Computed values

MgAg2GeTe4 (Fmm2)
functional: PBEsol
V/N: 31.1 Å³/atom

Hf8NiGe3 (P422), +1.5% shear strain between [100] and [001]
functional: MACE-MPA-0 (machine-learned potential)
E(ε) − E(0): 1.047 meV per atom
shear stress component: 1.169 GPa

La3CuZrS7 (P63), -1.2% biaxial strain in the (10-10) plane
functional: PBEsol
V/N: 22.6 Å³/atom

trigonal HfNbPtS6 (P3m1, #156), -3% biaxial strain in the (0001) plane
functional: TASK
computed energy band gap: 0.00 eV

rhombohedral ordered Cd0.4Hg0.6S (R3m, #160)
functional: PET-MAD-S 1.6+D3(BJ) (machine-learned potential)
E_f: -0.50 eV/atom

tetragonal Zn2TiO4 (P4_322, #95), -1.5% biaxial strain in the (001) plane
functional: PBEsol
V/N: 10.6 Å³/atom
observed: unstrained Zn2TiO4 (P4322): volume 10.81 Å³/atom (diffraction)

rhombohedral Ta3W5 (R32, #155)
functional: LDA
optical reflectivity at a wavelength of 589 nm: 60.51 %
589 nm refractive index: 3.327
imaginary refractive index (589 nm): 3.870
193 nm refractive index: 1.855
imaginary refractive index (193 nm): 2.735

La4NiPdSn8 (Cm)
functional: PBEsol
V/N: 25.8 Å³/atom

hexagonal Ti6PdSe2 (P-62m, #189)
functional: PBEsol
bulk modulus B0: 146 GPa

orthorhombic NbMoWReSe8 (Pmm2, #25), -0.75% biaxial strain in the (010) plane
functional: HSE06+D3(BJ)
V/N: 18.5 Å³/atom

cubic Pb2GaNbO6 (Fm-3m, #225)
functional: HSE06
computed direct gap Eg,dir: 3.811 eV
hole eff. mass (directional harmonic avg.): 0.453 m_e

orthorhombic Ru6Zn5P (Immm, #71)
functional: PBEsol
softest optical mode frequency at q = 0 (negative if unstable): 47.79 cm-1